Calculated properties

| crystal | symmetry | functional | result | lab value |
|---|---|---|---|---|
| TlCaI₃(010) | Cmcm, orthorhombic | r2SCAN+rVV10 | ionization energy 5.8 eV | - |
| ThCoSi(101) | I4₁md, tetragonal | r2SCAN+rVV10 | surface energy 1.9 J/m2 | - |
| YIr₂Si₂ | P4/nmm, tetragonal | r²SCAN | formation energy -1.1 eV/atom | - |
| PbAc₂I₂ | R-3m, rhombohedral | vdW-DF3-opt2 | volume 44 Å³/atom | - |
| r-TiAl₂ | - | r²SCAN | volume 16 Å³/atom | TiAl2 (Cmmm): volume = 16.09 Å³/atom (diffraction) |
| EuIr₂Sb₂ | P4/nmm, tetragonal | r²SCAN | formation energy -0.6 eV/atom | - |
| Si: the Si(001) surface with 1 Al and 3 N added, structure f159b1 | - | PBEsol | energy from the start -4.40 eV | - |
| AlPO₄ | C2/c, monoclinic | r²SCAN | density 1.48 g/cm³; energy above competing phases 22 meV/atom; cohesive energy 5.89 eV/atom | AlPO4 (berlinite, hexagonal, P3121): density = 2.618 g/cm³ (X-ray) |